DFT results

When Zr2NS (space group P4/mmm, No. 123) is calculated with SevenNet-0 (machine-learned potential) (remark: without LO-TO splitting), the top zone-centre optical mode is 373 cm-1. We ran rev-vdW-DF2 on Sc4C2Ge (space group R3m, No. 160) and found that its near-Fermi-level density of states (DOS, window half-width ≈ 0.2 eV) is 0.810 states/eV per atom. We ran rigid-ion Morse (force field) on lithium scandate (LiScO2) (space group P-6m2, No. 187) (remark: without LO-TO splitting) and found that its top zone-centre optical mode is 750 cm-1. When LaPIn2O6 (space group P-3m1) is calculated with WC (remark: doubtful: it includes the strain energy of another functional's geometry), the formation energy from the elements is -1.71 eV atom⁻¹. We ran WC on niobium phosphide (NbP) (space group Fm-3m, No. 225) (remark: doubtful) and found that its mean Fermi velocity ⟨vF⟩ is 6.034 10⁵ m/s. We ran GW (G0W0 from PBE) on GaAl2PAs2 (space group I-4m2, No. 119) and found that its calculated band gap is 2.03 eV. We ran MACE-MPA-0 (machine-learned potential) on Hf2Ti2AlN5 (space group Imm2) (remark: without LO-TO splitting) and found that its top zone-centre optical mode is 564 cm-1. We ran r²SCANh on TiO2 (space group Fd-3m) and found that its calculated direct band gap is 4.663 eV. Experiment gives TiO2 (anatase, I41/amd) a smallest direct gap of 3.98 eV (experiment quoted from earlier work). When ZrWSi (space group P3m1, No. 156) is calculated with DFT-PBE, the lowest optical-branch frequency at the BZ center (negative for an imaginary mode) is 127.6 cm-1. When orthorhombic ZnGeN2 (space group Pna21) (+1% biaxial strain in the (001) plane) is calculated with DFT-PBE, the cell volume per atom is 12.0 Å3/atom. When unstrained ZnGeN2 (Pna21) is measured, the volume is 11.40 Å³/atom (diffraction). When TaMo2N3 (space group P-3m1) is calculated with DFT-PBEsol, the near-Fermi-level density of states (DOS, window half-width ≈ 0.2 eV) is 0.558 states/eV per atom. When Ag2HfMoF12 (space group Cmmm, No. 65) is calculated with DFT-HSE06 (remark: doubtful: the step to a band edge, which was taken from another method's bands, may not hold here), the calculated band gap is 0.76 eV. When Ti2NbVN4 (space group C2/m, No. 12) is calculated with PET-MAD-S 1.6 (machine-learned potential) (remark: without LO-TO splitting), the top zone-centre optical mode is 604 cm-1. When Ta2Mo2S5Se3 (space group Pm) (+1% biaxial strain in the (001) plane, other dimensions held) is calculated with DFT-PBE (remark: doubtful), the near-Fermi-level density of states (DOS, window half-width ≈ 0.4 eV) is 0.449 states/eV per atom. When molybdenum sulfide selenide (MoSeS) (space group P-6m2, No. 187) (-0.75% biaxial strain in the (0001) plane) is calculated with PBE+D3(BJ), the lattice constant a is 3.187 angstrom, the unit cell dimension c is 24.89 angstrom, the mass per unit volume is 6.278 g/cm³, the average nearest-neighbor distance is 2.449 angstrom, the smallest first-neighbour distance of selenium is 2.512 angstrom and the longest Se–X distance (X = first-shell neighbor) is 2.519 angstrom. We ran r²SCAN+rVV10 on CdSTe4 (space group Pmn21, No. 31) and found that its near-Fermi-level density of states (DOS, window half-width ≈ 0.4 eV) is 0.524 states/eV per atom. We ran PW91 on AlB3P4 (space group P-43m) (+3% uniaxial strain along [111]) and found that its calculated direct band gap is 0.795 eV. We ran DFT-PBEsol on YBa2NbO6 (space group P4/mmm) (remark: doubtful: the gap is so narrow that the bands may be crossed or inverted) and found that its calculated direct band gap is 0.116 eV. When YBa2NbO6 (Fm-3m) is measured, the band gap is 3.8 eV (powder, diffuse reflectance). When Th2S3-type titanium(III) oxide (+1% biaxial strain in the (001) plane) is calculated with DFT-PBE, the cell volume per atom is 9.3 Å3/atom. Experimentally, unstrained Ti2O3 (R-3c) has a volume of 10.44 Å³/atom (diffraction). We ran r²SCAN+rVV10 on ordered WSe0.5Te1.5 (space group P3m1, No. 156) (P3m1 order with 20% unlike pairs) and found that its cell volume per atom is 24.3 Å3/atom. When ordered W0.25Mo0.75 (space group P2/m, No. 10) is calculated with SevenNet-l3i5 (machine-learned potential), the lowest optical-branch frequency at the BZ center (negative for an imaginary mode) is 108.8 cm-1. When Pd5NiTe6 (space group P-3m1, No. 164) (-0.75% uniaxial strain along [0001]) is calculated with WC, the near-Fermi-level density of states (DOS, window half-width ≈ 0.4 eV) is 0.581 states/eV per atom. We ran DFT-PBEsol on CSi11 (space group P3m1, No. 156) and found that its K0 is 99 GPa. We ran HSE06@PBE on ordered Ge0.25Si0.75O2 (space group C2, No. 5) and found that its calculated direct band gap is 6.550 eV.